ZnCo2O4 [Fd-3m] was studied in r2SCAN+U, harmonic, where its minimum Γ-point optical phonon frequency using r2SCAN with a Hubbard U correction (imaginary modes negative) equals 186 cm-1, its max. phonon frequency at q = 0 (r2SCAN+U, without NAC) equals 730 cm-1, its wavenumber of the softest cell-doubling mode from r²SCAN+U (negative when imaginary) equals 112 cm-1, its frequency of the most unstable phonon mode from r²SCAN+U (negative, or 0 if all modes are stable) equals 0 cm-1, its maximum phonon frequency (r2SCAN+U) equals 736 cm-1 and its r²SCAN+U mean phonon frequency ⟨ω⟩ equals 444 cm-1. Measurements on ZnCo2O4 (Fd-3m) find a highest zone-centre phonon of 717.8 cm⁻¹ (film, resonance Raman).

Li$_3$CrF$_6$ [R3] was studied in harmonic phonons (r2SCAN+U, with PBEsol+U's Born charges), where its minimum Γ-point optical phonon frequency using r2SCAN with a Hubbard U correction (imaginary modes negative) equals 159 cm-1, its max. phonon frequency at q = 0 (r2SCAN+U, without NAC) equals 549 cm-1, its wavenumber of the softest cell-doubling mode from r²SCAN+U (negative when imaginary) equals 80 cm-1, its frequency of the most unstable phonon mode from r²SCAN+U (negative, or 0 if all modes are stable) equals 0 cm-1, its maximum phonon frequency (r2SCAN+U) equals 658 cm-1 and its r²SCAN+U mean phonon frequency ⟨ω⟩ equals 326 cm-1.

Ni$_3$MnO$_4$ [Cmmm] was studied in harmonic phonons (r2SCAN+U, with PBE+U's Born charges), where its minimum Γ-point optical phonon frequency using r2SCAN with a Hubbard U correction (imaginary modes negative) equals 168 cm-1, its max. phonon frequency at q = 0 (r2SCAN+U, without NAC) equals 546 cm-1, its wavenumber of the softest cell-doubling mode from r²SCAN+U (negative when imaginary) equals 122 cm-1, its frequency of the most unstable phonon mode from r²SCAN+U (negative, or 0 if all modes are stable) equals 0 cm-1, its maximum phonon frequency (r2SCAN+U) equals 572 cm-1 and its r²SCAN+U mean phonon frequency ⟨ω⟩ equals 310 cm-1.

O3-type sodium ferrite was studied in harmonic phonons (r2SCAN+U, with PBEsol+U's Born charges), where its minimum Γ-point optical phonon frequency using r2SCAN with a Hubbard U correction (imaginary modes negative) equals 176 cm-1, its max. phonon frequency at q = 0 (r2SCAN+U, without NAC) equals 550 cm-1, its wavenumber of the softest cell-doubling mode from r²SCAN+U (negative when imaginary) equals 86 cm-1, its frequency of the most unstable phonon mode from r²SCAN+U (negative, or 0 if all modes are stable) equals 0 cm-1, its maximum phonon frequency (r2SCAN+U) equals 586 cm-1 and its r²SCAN+U mean phonon frequency ⟨ω⟩ equals 326 cm-1.